DFT results

Crystal & Symmetry & Functional & Cell volume per atom [Å3/atom] & observed \\
\hline
niobium fluoride (NbF₅) & C2/m, no. 12 & rVV10 & 14 & volume 14.72 Å³/atom (diffraction) \\
NbAu₂ intermetallic & P6/mmm, no. 191 & r2SCAN+D3 & 17 & volume 16.69 Å³/atom (diffraction) \\
FeB-type NiY & Pnma, no. 62 & revPBE+D3 & 19 & volume 20.34 Å³/atom (diffraction) \\
calcium platinum oxide (CaPtO₃) & Cmcm, no. 63 & revPBE+D3 & 11 & volume 11.40 Å³/atom (diffraction) \\
copper antimonide (Cu₂Sb) & P4/nmm, no. 129 & PBE+D3 & 16 & volume 16.28 Å³/atom (diffraction) \\
Ba₃P₃O₁₀Cl & Pca2₁, no. 29 & PBEsol & 16 & volume 16.64 Å³/atom (293 K, diffraction) \\
lutetium silicide (LuSi) & Cmcm, no. 63 & revPBE & 20 & - \\
Cs3Bi2I6Cl3 & P-3m1 & revPBE+D3 & 43 & - \\
half-Heusler SnPtHf & - & PET-OMat (a learned potential that was trained on PBE), at its own relaxed structure and not DFT's & 22 & volume 20.94 Å³/atom (diffraction) \\
trigonal SrGe₂ & - & RPBE & 27 & volume 25.11 Å³/atom (diffraction) \\
LuAg₂ intermetallic & I4/mmm, no. 139 & r2SCAN+D4 & 20 & - \\
ZrSeS & P3m1, no. 156 & r2SCAN & 25 & - \\
L12 Pd₃Fe & - & rev-vdW-DF2 & 14 & - \\
8H hexagonal perovskite Ta₃Ba₄LiO₁₂ & - & revPBE+D3 & 14 & volume 13.91 Å³/atom (diffraction) \\
nickel sulfide (Ni₃S₂) & R32, no. 155 & r2SCAN+rVV10 & 13 & volume 13.60 Å³/atom (diffraction) \\
cubic Laves phase Ir₂Y & - & PBEsol & 18 & volume 17.58 Å³/atom (diffraction) \\